First-principles data

1. HfV3Si2C6 in P3m1, No. 156: r²SCAN ρ_calc 5.412 g/cm³, mean distance to the closest neighbouring atom 1.925 angstrom, length of lattice vector a 3.192 angstrom, c-axis lattice parameter 15.98 angstrom, mean distance d_avg of the 4 nearest atoms from the V site 1.955 angstrom
2. Mg3Cu4S5Se2 in R3m, No. 160: MACE-MPA-0 (machine-learned potential) second-order elastic constant C44 7.26 GPa, Hill-averaged Poisson ratio 0.391, polycrystalline longitudinal sound velocity 4.507 km s⁻¹, polycrystalline shear wave velocity 1.905 km s⁻¹, ΘD (elastic) 231.7 K
3. In4S2TeSe3 in P1, No. 1: r²SCAN ρ_calc 4.855 g/cm³, mean distance to the closest neighbouring atom 2.516 angstrom, length of lattice vector a 7.109 angstrom, lattice parameter b 7.191 angstrom, c-axis lattice parameter 7.224 angstrom, average bond length from Te to its 3 closest atoms 2.811 angstrom
4. Bi2Sb2S2TeSe3 in Cm, No. 8: HSEsol theoretical energy gap 0.78 eV
5. BaSrCa2O2Te2 in P3m1, +3.6% biaxial strain in the (0001) plane, other dimensions held: CHGNet 0.3.0 (machine-learned potential) E_strain 20.94 meV per atom, half-trace of the in-plane stress tensor (compression negative) 2.852 GPa
6. TeSe5 in C2: LDA VRH shear modulus G 24.14 GPa, VRH Young's modulus 60.18 GPa, highest zone-center phonon frequency of the computed cell 203.3 1/cm, alloy formation energy referenced to the P3121 phases of tellurium and selenium 0.442 meV per atom, Hill-averaged Poisson ratio 0.246, polycrystalline longitudinal sound velocity 3.474 km s⁻¹
7. Al4NP3 in Amm2: r²SCAN formation energy -0.73 eV per atom
8. MgNiO2 in I4_1/amd, No. 141, +2% biaxial strain parallel to (001): LDA (remark: not the ground state) DOS near EF (about ±0.2 eV) 0.509 states/eV per atom, spin polarisation in the vicinity of the Fermi level 19.78 %, largest local spin magnetic moment μ_spin 0.726 μB
9. InAl5PAs5 in Pmm2, No. 25, P = 8 GPa: r²SCAN lowest optical-branch frequency at the BZ center (negative for an imaginary mode) 49.87 1/cm, orientation-averaged phonon thermal conductivity at room temperature 26.60 W/(m K), average κL at room temperature (isotopically pure) 26.62 W/(m K)
10. InNbO4 in F-43m: SCAN+rVV10 formation energy -2.28 eV per atom
11. L10 NiFe in P4/mmm, No. 123: MACE-MPA-0 (machine-learned potential) lowest optical-branch frequency at the BZ center (negative for an imaginary mode) 167.7 1/cm
12. KNaZn2Sb2 in P-3m1, No. 164: r²SCAN orientation-averaged phonon thermal conductivity at room temperature 2.042 W/(m K), phonon thermal conductivity κph in the plane normal to c at room temperature 2.799 W/(m K), lattice contribution to the c-axis thermal conductivity at room temperature 0.528 W/(m K), average κL at room temperature (isotopically pure) 2.066 W/(m K)
13. Sb2Ga2S5Se in C2, No. 5: PBEsol theoretical energy gap 0.96 eV
14. chalcopyrite magnesium silicon nitride: LDA formation energy -1.50 eV per atom
15. Sc3YO in Pm-3m, No. 221, P = 0.5 GPa: HSE06 lowest optical-branch frequency at the BZ center (negative for an imaginary mode) 124.2 1/cm
16. YC2 in C2/m: HSE06 mean atomic volume 13.1 Å^3/atom; vs experiment: YC2 (I4/mmm): volume 13.95 Å³/atom (diffraction)